First-principles data

When monoclinic Ga₃InAs₂SbP [Pm, #6] is calculated with PET-MAD-S 1.6 (machine-learned potential), the volume is 25.1 Å³ per atom.
We ran AM05 on alpha-IrV and found that its formation energy is -0.52 eV per atom.
When tetragonal CuKI₂ [I4̄2d, #122] is calculated with HSE12+SOC, the electron effective mass is 0.28 electron masses.
We ran TM on tetragonal AuIr₂Y₃ [P4/mmm, #123] and found that its computed band gap is 0.00 eV.
We ran AM05 on trigonal RhLiNa₂H₆ [P3̄m1, #164] (+0.8% biaxial strain in the (0001) plane) and found that its lowest optical phonon at the zone centre (negative if imaginary) is 127.7 cm⁻¹.
We ran r2SCAN meta-GGA on CrFeCoSn [F-43m] (remark: doubtful: the cells may be in different spin or electronic states, so their differences needn't come from the stated change) and found that its density of states within about 0.2 eV of the Fermi level is 0.845 states/eV per atom, its mean Fermi velocity is 3.212 10⁵ m/s and its largest spin moment on one atom is 3.390 μB.
When VRuF6 [R-3] is calculated with r2SCAN meta-GGA, the magnetic moment is 0.12 μB per atom.
We ran revPBE0 on Mg3Zn3S2Se4 [Cm] (+1% uniaxial strain along [010]) and found that its computed smallest direct gap is 3.787 eV.
Experimentally, TaGe2 (P6222) has a volume of 15.79 Å³/atom (diffraction). We ran r2SCAN meta-GGA on orthorhombic TaGe₂ [Fddd, #70] and found that its volume is 16.2 Å³ per atom.
We ran DFT (PBEsol) on orthorhombic Cu₂SiS₃ [Cmc2₁, #36] (+2.25% biaxial strain in the (010) plane, other dimensions held) (remark: doubtful) and found that its static dielectric constant is 11.3.
When rhombohedral Sc₂AsS [R3̄m, #166] is calculated with DFT (PBEsol), the volume is 18.4 Å³ per atom.
When rhombohedral GaCo₃Sc₂ [R3̄m, #166] (at 5 GPa) is calculated with DFT (PBEsol), the volume is 13.2 Å³ per atom.
When infinite-layer CuSrO₂ is calculated with HSE06 hybrid DFT, the lowest optical phonon at the zone centre (negative if imaginary) is 150.3 cm⁻¹.
When ZrAgAu4 [F-43m] is calculated with MACE-MPA-0 (machine-learned potential), the bulk modulus is 132 GPa.
We ran DFT (PBEsol) on orthorhombic Al₄ScP₃Se₃ [Pmm2, #25] and found that its hole mass (harmonic mean over directions) is 0.740 m_e, its shear modulus (Hill average) is 17.68 GPa, its Young's modulus (Hill average) is 47.41 GPa, its Poisson's ratio (Hill average) is 0.341 and its longitudinal speed of sound in a polycrystal is 4.853 km/s.
We ran HSE06 hybrid DFT on antiperovskite AlLu₃C [Pm3̄m, #221] and found that its lowest optical phonon at the zone centre (negative if imaginary) is 87.46 cm⁻¹.